DFT results

Crystal & Symmetry & Case & Method & Computed bandgap [eV] & measured \\
\hline
orthorhombic HfZrTi$_2$Ge$_4$Si$_4$ & C222 & - & r²SCAN & 0.00 & - \\
triclinic LaB$_2$O$_4$Cl & P$\bar{1}$ & - & r²SCAN & 5.09 & - \\
Ti2N2O & Cmc21 & - & PW91 & 2.05 & - \\
rhombohedral ScGeBiTe$_4$ & R3m & - & HSEsol & 1.07 & - \\
ω-hafnium metal (0001) & - & film 16.2 angstroms in thickness & MS2 & 0.00 & bulk Hf (P63/mmc): band gap 0 eV (a metal, no gap) \\
SnPtSeS$_3$ & - & two-dimensional crystal & PBE & 1.00 & - \\
monoclinic CdMgZn$_2$S$_2$Se$_2$ & P2 & - & HSE06@PBE & 2.60 & - \\
D019 WIr$_3$ & P6$_3$/mmc & - & rev-vdW-DF2 & 0.00 & - \\